Simulation summary

According to MACE-MPA-0 (machine-learned potential), trigonal ordered In0.25Ga0.25Sc0.5N (P3m1) (30% unlike-species pairs, P3m1 ordering) has a volume of 14.2 Å³ per atom.
At the rev-vdW-DF2 level, trigonal MoSe4Sn (P-3m1) shows a volume of 23.1 Å³ per atom.
At the MACE-MPA-0 (machine-learned potential) level, cubic Al2NV3 (P4132) (+2% isotropic strain within the (001) plane) shows a volume of 12.5 Å³ per atom.
Experiment gives unstrained InP (F-43m) a volume of 25.27 Å³/atom (diffraction). According to GFN1-xTB (tight binding), InP (+1% isotropic strain within the (001) plane) has a volume of 26.9 Å³ per atom.
According to GFN1-xTB (tight binding), CuPt-ordered Al0.5Ga0.5As (R3m) has a volume of 22.8 Å³ per atom.
According to EAM (force field), trigonal AgCu2Ni (P-3m1) has a volume of 13.4 Å³ per atom.
At the DFT-PBE level, Sb3AlAs4 (Pmm2) shows a volume of 25.2 Å³ per atom.
According to SevenNet-0 (machine-learned potential), cubic NbNiSi (F-43m) (-2.25% isotropic strain within the (111) plane) has a volume of 15.0 Å³ per atom.
According to DFT-PBEsol, hexagonal CaCuP (P63/mmc) (remark: doubtful: the cell may not be fully relaxed) has a volume of 17.8 Å³ per atom.
According to MACE-MPA-0+D3(BJ) (machine-learned potential), MgZn3O4 (P3m1) (-2.25% biaxial strain in the (10-10) plane) has a volume of 11.8 Å³ per atom.
At the GFN1-xTB (tight binding) level, orthorhombic Al3As5Ga3N (Pmm2) shows a volume of 20.7 Å³ per atom.
According to DFT-PBEsol, trigonal As2BaHgSr (P3m1) has a volume of 30.0 Å³ per atom.